Task: estimate the DFT (PBEsol) result for O$_{6}$RuSn$_{2}$Ta (Fm$\bar{3}$m).
Answer: heat of formation -1.62 eV per atom

Q: What does DFT (r2SCAN) give for brannerite-type zinc metavanadate (C2/m)?
A: The average volume per atom is 11.0 Å^3/atom.
In experiments on ZnV2O6 (C2), the volume is 11.07 Å³/atom (diffraction).

Task: estimate the DFT (PBE) result for In3Ga2AlAs6 (C222) (remark: doubtful: it includes the strain energy of another functional's geometry).
Answer: heat of formation -0.29 eV per atom

Q: What does PET-OMAD-S+D3(BJ) (machine-learned potential) give for Ga4Te2SeS (Cm)?
A: The average volume per atom is 24.8 Å^3/atom.

Task: estimate the DFT (LDA) result for SnMo3S8 (Imm2).
Answer: electronic density of states near the Fermi level (within about 0.4 eV) 0.229 states/eV per atom

Task: estimate the DFT (PBE) result for N$_{5}$Sc$_{4}$Y (Immm) (-1.5% (001) biaxial strain).
Answer: cell length a 3.194 angstrom, b lattice parameter 4.542 angstrom, c lattice constant 16.37 angstrom, D$_{calc}$ 4.736 g/cc, avg. NN distance r$_{NN}$ 2.240 angstrom and distance from nitrogen to the closest atom in its first coordination shell 2.226 angstrom

Task: estimate the MACE-MPA-0 (machine-learned potential) result for EuYN2 (P-6m2) (at 5 GPa).
Answer: average volume per atom 17.5 Å^3/atom

Q: What does PBE+D3(BJ) give for MoS$_{2}$Te$_{2}$W (P3m1) (+0.75% (0001) biaxial strain)?
A: The relative change in the (0001) interplanar spacing is -0.285 %.

Q: What does DFT (PBEsol) give for cubic perovskite strontium manganese trioxide (P = 4.5 GPa)?
A: The B$_{0}$ is 208 GPa.
As measured, SrMnO3 (6-layer polytype, P63/mmc) at ambient pressure has a bulk modulus of 143.7 GPa (powder, synchrotron XRD in diamond anvil cell).

Q: What does DFT (PBEsol) give for MnP-type NiSi (Pnma) (-0.8% biaxial strain in the (001) plane)?
A: The average volume per atom is 11.8 Å^3/atom.
Experimentally, unstrained NiSi (Pnma) has a volume of 12.09 Å³/atom (diffraction).

Q: What does PBE+U give for Ag$_{4}$CdCr$_{3}$O$_{8}$ (R$\bar{3}$m)?
A: The heat of formation is -1.32 eV per atom.

Task: estimate the DFT (PBEsol) result for CoAg2Cu (P2/m) (-1.6% biaxial strain in the (010) plane).
Answer: average volume per atom 13.7 Å^3/atom

Q: What does DFT (PBE) give for N$_{2}$NaTa (R$\bar{3}$m) (same cell size and shape as CuTaN$_{2}$)?
A: The theoretical energy band gap is 1.61 eV.

Q: What does PET-OMat-S (machine-learned potential) give for N$_{3}$TaW$_{2}$ (P$\bar{6}$m2)?
A: The B$_{0}$ is 342 GPa.

Task: estimate the MACE-MPA-0 (machine-learned potential) result for Al$_{3}$As$_{5}$Ga$_{3}$N (Pmm2) (-0.8% (001) biaxial strain).
Answer: strain energy E$_{s}$ 0.710 meV per atom and half-trace of the in-plane stress tensor (compression negative) -0.673 GPa

Q: What does DFT (PBEsol) give for H$_{2}$OSb$_{4}$Sr$_{8}$ (I4/mmm)?
A: The theoretical E$_{g}$^dir is 0.944 eV.